Simulation summary

Crystal; Symmetry; System; Theory; Bulk modulus [GPa]; experimental value
Sc2Al7; C2/m; -; PBE; 80; -
B5 C1 Ti3; P-62m, no. 189; -; r2SCAN; 268; -
vanadium monoxide; P63/mmc, no. 194; -; r²SCAN+U; 183; -
Mg1 S4 Ta2; C2/m, no. 12; -; r2SCAN; 94; -
KCaF3; Pm-3m; -; r2SCAN; 55; -
Ge1 Li1 Na1 O3; C2/m, no. 12; -; r2SCAN; 125; -
C1 Lu1 Nb1 S1; R3m, no. 160; -; PBE; 160; -
As4 Rh3 Ru3 Sr1; P-6m2, no. 187; -; PBE; 173; -
Al1 Ca2 O5 Sc1; Cc, no. 9; -; r2SCAN; 128; -
Ag1 Au1 In2 Te4; P-42m, no. 111; -; r²SCAN+rVV10; 28; -
BiBO; C2, no. 5; -; r²SCAN+rVV10; 55; bulk modulus 38 GPa (high-pressure powder XRD)
α-sodium trioxovanadate(V); -; -; r²SCAN+rVV10; 37; -
Ir5 La3 Si1; C2/m, no. 12; -; PBE; 160; -
Ru2P; Pnma; -; PBE; 240; -
cesium zinc borate fluoride; R32, no. 155; -; r²SCAN+rVV10; 30; -
Bi1 Ru1 Se1; P21/c, no. 14; -; r2SCAN; 118; -
K1 O6 Ti2 V1; C2/m, no. 12; -; r²SCAN+rVV10; 72; -
Ba1 F6 Sr2; P-3m1, no. 164; -; r2SCAN; 69; -
In5 Rh1 Tb1; P4/mmm, no. 123; -; PBE; 70; -
Al3 Bi2 F17 Na2; P-1, no. 2; no spin; r²SCAN+rVV10; 48; -
Co1 O4 Ta1; I41md, no. 109; no spin; r²SCAN+U; 245; -
β-chromium(III) phosphate; Cmcm, no. 63; -; r²SCAN+U; 133; -
Ga5 Hg1 Y3; P-62m, no. 189; no spin; r2SCAN; 78; -
Lu1 O4 Pt3; Pm-3n, no. 223; no spin; r2SCAN; 216; -
Ga1 In1 O5 Zn2; P63/mmc, no. 194; -; r2SCAN; 172; -
Ge1 Pd1 Se1; F-43m, no. 216; -; r²SCAN+rVV10; 104; -
Eu3W2N7; I4/mmm; -; PBE; 179; -
Rh1 Tl1; P63/mmc, no. 194; -; r2SCAN; 101; -
Be2 Ni1 Si1 W2; C2/m, no. 12; -; r2SCAN; 261; -
Si1 Te2 Ti5; I4/mcm, no. 140; -; r2SCAN; 129; -
palladium tetrafluoride; Pna21, no. 33; -; r2SCAN; 37; -
Ac1 Be2 Eu1 Si2; P63/mmc, no. 194; -; r2SCAN; 69; -